Formula; Space group; System; Functional; Remark; Result; experiment
WV2MoO10; P-4; -; DFT-PBEsol; -; maximum spin magnetic moment on a single atom 0.549 μ_B; -
tricobalt tetraoxide; Fd-3m; -; DFT (LDA); not the ground state; maximum spin magnetic moment on a single atom 2.136 μ_B; ordered moment = 3.02 μB (normal spinel, for Co)
sodium ferrite; C2/m; ε_biax = +2% in the (001) plane, all other strains zero; DFT-PBEsol; -; "maximum spin magnetic moment on a single atom 3.672 μ_B; energy relative to the unstrained structure 7.683 meV per atom; mean in-plane normal stress in the tension-positive convention 5.974 GPa"; unstrained NaFeO2 (β, Pna21): ordered moment = 4.2 μB (for Fe, 290 K)
manganese monosulfide; R-3m; (0001) biaxial strain, ε = +1.6%; revTPSS; -; maximum spin magnetic moment on a single atom 4.194 μ_B; unstrained MnS (α, Fm-3m): ordered moment = 5 μB (for Mn, low temperature, neutron diffraction)